First-principles data

Y₅PdAl₄ [P4/mmm, no. 123], (110)-oriented surface, thickness t = 7.5 Å by HSE (remark: doubtful: it includes the strain energy of another functional's geometry) → E_surf 1.25 J/m²
Mg₃IrAu₂ [P4/mmm, no. 123], (110)-oriented surface, thickness t = 6.6 Å by optB86b-vdW (remark: doubtful: it includes the strain energy of another functional's geometry) → E_surf 1.39 J/m²
ordered W₀.₄Mo₀.₆S₀.₄Se₁.₆, atomically thin sheet by HSE → electron affinity (EA) 3.60 eV
TbCo₂B₂ [I4/mmm, no. 139], (100)-oriented surface, thickness t = 3.5 Å by GGA-PBEsol (remark: not the ground state) → E_surf 2.76 J/m²
Ge₇S₂Se₃Te₂ [Cm, no. 8] by r²SCAN → calculated ε(lowest unoccupied) − ε(highest occupied) 0.194 eV
MgZr₃N [Pmmm, no. 47], neutral Mg on the Zr site (MgZr) (site 2 of 2), 30-site supercell, all Δμ = 0 relative to the elemental phases by MACE-MPA-0 (machine-learned potential) → energy of formation 0.80 eV
CaF2-type PtAl₂, Fe dopant on a Pt site (FePt), site fraction 1/16 by r²SCAN → near-Fermi-level density of states (DOS, window half-width ≈ 0.4 eV) 0.388 states/eV per atom, electron spin polarization in an energy window around EF -4.12 %, highest spin moment of any atom 2.092 μB
keatite (SiO2) [P43212] by PBEsol+U → calculated maximum bandgap in the neighbourhood of the Fermi energy 5.697 eV, calculated ε(lowest unoccupied) − ε(highest occupied) 5.697 eV [lab value: SiO2 (phase not stated): band gap = 9.0 eV (300 K)]
KGdS2 [R-3m], (11-20) surface, 6.1 Å film by r²SCAN → E_vac − E_VBM 4.33 eV
Pd₂AuCu₄ [Cmcm, no. 63] by SevenNet-0 (machine-learned potential) (remark: doubtful: it relaxed to a cell whose proportions differ from the given one's by over 8%) → ΔEf -0.08 eV/atom
SnHfSe₃ [P2₁/m, no. 11], atomically thin sheet, number of layers: 2 by N12-SX → E_vac − E_VBM 5.01 eV
La₂CoCuO₆ [R-3, no. 148], (11-20)-oriented surface, thickness t = 8.2 Å by GGA-PBEsol → E_surf 1.02 J/m²
Ga5As2Sb3 [I-4m2], (100) surface, 4.2 Å film by HSE → calculated band-gap energy 1.34 eV
Li2O [Pnma], Au substituting for Li (4-fold site), 1 in 32 by SCAN+rVV10 → calculated maximum bandgap in the neighbourhood of the Fermi energy 4.753 eV, calculated ε(lowest unoccupied) − ε(highest occupied) 4.753 eV [lab value: undoped Li2O (Fm-3m): band gap = 8.0 eV]
ordered PbSe₀.₇₅Te₀.₂₅ [C2/m, no. 12], neutral Se on the Pb site (SePb) (site 5 of 5), 32-site supercell, all Δμ = 0 relative to the elemental phases by r2SCAN+rVV10 → energy of formation 2.01 eV
FrAuSe [Cmcm, no. 63], (100)-oriented surface, thickness t = 7.3 Å by HSE → calculated smallest valence-to-conduction band gap at the same k-point 2.458 eV
SrCaSn [F-43m], (110) surface, 13.6 Å film by HSEsol → E_vac − E_VBM 3.49 eV
La₃CeCo₂Ni₂N₂ [Fmmm, no. 69] by r²SCAN (remark: doubtful) → V/N 18.8 Å³/atom
SrRhGeSi2 [I4mm], Cu substituting for Si, 1 in 10 by r2SCAN+SOC → near-Fermi-level density of states (DOS, window half-width ≈ 0.4 eV) 0.385 states/eV per atom
AgNiPd3Sn [R3m] by PET-OMat-S (machine-learned potential) → ΔEf -0.08 eV/atom
Ba₂CdB₂O₆ [C2/m, no. 12] by r²SCAN → V/N 13.6 Å³/atom
TaPd₆Al [P4/mmm, no. 123], In dopant on a Pd site (InPd) (next to 4 Al and 8 Pd), site fraction 1/24 by r²SCAN → lattice parameter a 3.939 Å, c lattice constant 7.749 Å, average distance from the dopant site to its 12 nearest neighbors 2.835 Å, atomic volume change ΔΩ/Ω0 1.216 %
Bi₂Fe₄SO₈ [Pm, no. 6], distant pair by r²SCAN (remark: not the ground state) → lattice parameter a 8.543 Å, b 6.179 Å, c lattice constant 8.450 Å, shortest S–S distance 4.744 Å
MoP₂ [Cmc2₁, no. 36] by GGA-PBEsol → lattice parameter a 3.124 Å, b 11.14 Å, c lattice constant 4.951 Å [lab value: a = 3.13, b = 11.12 Å (single crystal, single-crystal X-ray diffraction, on the paper's own axes)]
FeCoPdNi [P4mm, no. 99], neutral vacant Ni site (VNi), supercell of 32 atoms by r²SCAN → near-Fermi-level density of states (DOS, window half-width ≈ 0.4 eV) 0.771 states/eV per atom, electron spin polarization in an energy window around EF -62.93 %, total spin magnetic moment of the cell 46.91 μB, highest spin moment of any atom 3.034 μB
CoNi₄Cu₅ [C2/m, no. 12], (100)-oriented surface, thickness t = 12.4 Å by r²SCAN → net magnetization 0.40 μ_B/atom
ordered Mg₂RhSn₀.₅Ge₀.₅ [P-6m2, no. 187] by r²SCAN → ΔEf -0.47 eV/atom
NaMn3O6 [C2/m], (010) surface, 12.6 Å film by r²SCAN (remark: doubtful: it includes the strain energy of another functional's geometry) → E_surf 0.96 J/m²
Au₃Cu₈ [C2/m, no. 12] by BLYP → near-Fermi-level density of states (DOS, window half-width ≈ 0.4 eV) 0.281 states/eV per atom
Co₃Ni [P6₃/mmc, no. 194], neutral vacant Ni site (VNi), supercell of 24 atoms by r²SCAN → near-Fermi-level density of states (DOS, window half-width ≈ 0.4 eV) 0.708 states/eV per atom, electron spin polarization in an energy window around EF -62.58 %, total spin magnetic moment of the cell 36.04 μB, highest spin moment of any atom 1.957 μB
YRuRh₂C [Cmmm, no. 65], Co dopant on a Rh site (CoRh), site fraction 1/12 by r²SCAN → lattice parameter a 5.867 Å, b 5.867 Å, c lattice constant 4.113 Å, average distance from the dopant site to its 2 nearest neighbors 1.972 Å, atomic volume change ΔΩ/Ω0 -0.592 %
PtAu [Cmmm, no. 65], (100)-oriented surface, thickness t = 5.6 Å by EAM (force field) → E_surf 1.63 J/m²